{"formula": "rhombohedral magnesium metagermanate (MgGeO3)", "sg": "#155", "xc": "HSE06@PBE", "computed widest gap near the Fermi level [eV]": 4.457, "computed gap between filled and empty levels [eV]": 4.457, "lab value": "MgGeO3 (Pbca): optical gap 5.68 eV (polycrystal, 295 K, diffuse reflectance)"}
{"formula": "W2MoS5Se", "sg": "Cm", "xc": "PBE+D3(BJ)", "volume [Å³ per atom]": 17.7}
{"formula": "tetragonal Li2O7PbTa2", "sg": "#139", "case": "Zn replacing Li, 1 in every 4 substituted", "xc": "PET-OMat-S (machine-learned potential)", "substitution energy [eV]": 2.68}
{"formula": "cubic GaMgNi2", "sg": "#225", "xc": "DFT-r2SCAN", "lattice constant a [Å]": 5.848}
{"formula": "Y4Sb2S3", "sg": "P-6m2", "xc": "revPBE", "computed band gap [eV]": 0.00}
{"formula": "monoclinic PtSn4", "sg": "#15", "case": "neutral Sn vacancy, 30-atom supercell", "xc": "DFT-r2SCAN", "largest shift of a host atom [Å]": 0.238}
{"formula": "indium monoarsenide (InAs)", "case": "film with its surfaces parallel to the (110) planes, about 11 Å thick, with antimony in place of the outermost arsenic", "xc": "DFT-PBEsol", "electron affinity [eV]": 4.08}
{"formula": "Ti2SiGeO8", "sg": "Immm", "xc": "r2SCAN+D3(BJ)-ATM", "computed band gap [eV]": 1.62}